Relaxed structures from a DFT study of ZnTe (F-43m) with I on 6.25% of the Te sites (1.1×10²¹ cm⁻³); periodic array of neutral dopants, at the undoped r2SCAN+rVV10 lattice

They can include metastable forms, forms that only their symmetry keeps from distorting, and reference structures, such as a clean host or a free molecule. Many lattices were held, and may come from another functional.

A doped cell (Zn16Te15I), relaxed in r2SCAN on the undoped crystal's lattice:
{"group": "I-43m", "cell": {"a": 12.163}, "sites": [["I", "2a", 0, 0, 0], ["Te", "6b", 0, 0, 0.5], ["Te", "24g", 0.0017, 0.2509, 0.2509], ["Zn", "8c", 0.1345, 0.1345, 0.8655], ["Zn", "24g", 0.1239, 0.3754, 0.6246]]}
